compound & symmetry & system & theory & remark & result & experimental value \\
\hline
GaPtTiLi & P4̄3m & - & TPSS & - & optical reflectivity at a wavelength of 589 nm 52.59 %; index of refraction at 589 nm 3.902; absorption index k at 589 nm 2.982; index of refraction at 193 nm 1.354; absorption index k at 193 nm 2.262 & - \\
LiTcO4 & Cmcm & on the lattice of LiMnO4 & PBEsol & - & strong-absorption onset (α = 10 μm⁻¹) 3.354 eV; optical reflectivity at a wavelength of 589 nm 18.48 %; index of refraction at 589 nm 2.508; absorption index k at 589 nm 0.000; index of refraction at 193 nm 2.020; absorption index k at 193 nm 1.589 & - \\
K3NaAu2As2 & Pm & at 8 GPa & HSE06 & - & calculated energy band gap 1.06 eV & - \\
Al₃Rh₆Y₂B & P6̄m2 & - & HSE06 & - & electronic density of states near the Fermi level (within about 0.4 eV) 0.304 states/eV per atom & - \\
Y₄SeO₂ & R3̄m & ε_biax = +1% in the (112̄0) plane, all other strains zero & HSE06 & - & calculated energy band gap 0.00 eV & - \\
HfV2WO10 & P4 & at 10 GPa & LDA & doubtful & hole effective mass (harmonic mean over directions) 0.566 m_0 & - \\
Pd2SnS6 & C2/m & on the lattice of Pd2GeS6 & r2SCAN+D3(BJ) & - & hole effective mass (harmonic mean over directions) 0.891 m_0; median optical excitation energy 2.616 eV & - \\
Mn₂PbF₆ & P3̄1m & FM & LDA & - & net magnetic moment μ 1.11 μ_B/atom & - \\
CoFe₂Ge & F4̄3m & (110)-plane biaxial strain: +1% & WC & - & electronic density of states near the Fermi level (within about 0.2 eV) 0.468 states/eV per atom; average Fermi velocity 3.841 10⁵ m/s; spin polarization near the Fermi level 31.94 %; largest on-site spin moment 2.638 μB & - \\
Mo₂W₃ & Fmmm & under uniaxial strain of +1.5% in the [001] direction, other dimensions fixed & r2SCAN & doubtful & strain energy E_s 5.170 meV/atom & - \\
Al₂Ta & P6₄22 & with the lattice vectors of TaRu₂ & WC & - & electronic density of states near the Fermi level (within about 0.2 eV) 0.680 states/eV per atom & - \\
Y2Ga2Se & R-3m & -3% biaxial strain in the (0001) plane & PBEsol & - & electronic density of states near the Fermi level (within about 0.2 eV) 0.235 states/eV per atom; strain energy E_s 22.94 meV/atom; mean biaxial stress (tension positive) -5.794 GPa & - \\
TaLiTe₂ & P6₃/mmc & - & HSE06 & - & cell volume per atom 22.3 Å³ per atom & - \\
AlInSe₂ & I4̄2d & P = 0.5 GPa & r2SCAN & - & CBM effective mass 0.34 m_0 & - \\
W3TaS8 & P-6m2 & - & rev-vdW-DF2 & - & electronic density of states near the Fermi level (within about 0.4 eV) 0.189 states/eV per atom & - \\
Pt5Ag3 & R-3m & - & MACE-MPA-0 (machine-learned potential) & - & polycrystalline shear modulus in the Voigt-Reuss-Hill approximation 55.71 GPa; Hill Young's modulus E_H 151.6 GPa; stiffness matrix element C11 300.1 GPa; stiffness matrix element C12 151.6 GPa; stiffness matrix element C13 121.8 GPa; stiffness matrix element C33 256.6 GPa & - \\
IrCa₂O₄ & P4/mmm & - & PBEsol & - & cell volume per atom 13.3 Å³ per atom & IrCa2O4 (P-62m): volume 11.70 Å³/atom (diffraction) \\
Cr₂VRu₂N₅ & R3m & - & r2SCAN & doubtful & calculated energy band gap 0.00 eV & - \\
Rb₃SbTe₄ & I4̄3m & - & r2SCAN & - & CBM effective mass 0.51 m_0 & - \\
In₅FeY₃ & P6̄2m & - & PBEsol & not the ground state; without LO-TO splitting & highest Γ-point phonon frequency 183 cm^-1 & - \\
Li3AcSb2 & P-3m1 & - & r2SCAN & - & E_f -1.04 eV atom⁻¹ & - \\
C₆H₁₀Cl₄N₄Pt & P1̄ & P = 1 GPa & HSE06+D3 & - & cell length a 6.950 Å; cell length b 6.957 Å; c lattice constant 7.152 Å; density ρ 2.643 g/cm^3; ⟨d_NN⟩ 1.272 Å; minimum distance from Cl to its nearest neighbors 2.066 Å & C6H10Cl4N4Pt (P-1): a = 7.022 Å (293 K, powder X-ray diffraction, on the paper's own axes) \\
InVHf₂ & P4/mmm & - & PBEsol & - & optical reflectivity at a wavelength of 589 nm 51.11 %; index of refraction at 589 nm 4.303; index of refraction at 193 nm 1.137; absorption index k at 193 nm 1.966 & - \\
TiMgO₃ & R32 & ordered R32 structure with 12% unlike-atom pairs & HSE06 & - & cell volume per atom 10.8 Å³ per atom & TiMgO3 (R-3): volume 10.26 Å³/atom (diffraction) \\
Ag2MgSiO4 & I-4 & at 6 GPa & HSE06 & - & calculated direct band gap 2.835 eV & - \\
Ga₆ScMg & P4/mmm & - & PET-OMat-S (machine-learned potential) & - & stiffness matrix element C44 18.82 GPa; isotropic Poisson ratio (VRH) 0.360; speed of sound (longitudinal, polycrystalline) 3.806 km s⁻¹; shear sound speed (polycrystalline) 1.780 km s⁻¹; Debye temperature (elastic) 226.8 K & - \\
CrAuSe4 & P2/m & spins parallel & rMS-RPBEl & - & net magnetic moment μ 0.50 μ_B/atom & - \\
Na2LiCoH6 & P-3m1 & - & PBEsol+SOC & - & calculated direct band gap 1.736 eV & - \\
Ga₅In₃P₅As₃ & Pmm2 & - & r2SCAN & - & cell length a 4.014 Å; cell length b 4.020 Å; c lattice constant 22.94 Å; density ρ 4.811 g/cm^3; ⟨d_NN⟩ 2.445 Å & - \\
PdNi₃Nb₈ & C2/m & - & r2SCAN & - & cell volume per atom 15.8 Å³ per atom & - \\
Pd₂Ni₄Fe₆Mn₃ & P1̄ & - & r2SCAN & - & net magnetic moment μ 2.09 μ_B/atom & - \\
thoreaulite (SnTa₂O₆) & - & (010)-plane biaxial strain: -1.5% & HSE06 & - & calculated direct band gap 3.060 eV; hole effective mass (harmonic mean over directions) 1.044 m_0; strain energy E_s 3.953 meV/atom; mean biaxial stress (tension positive) -3.281 GPa & - \\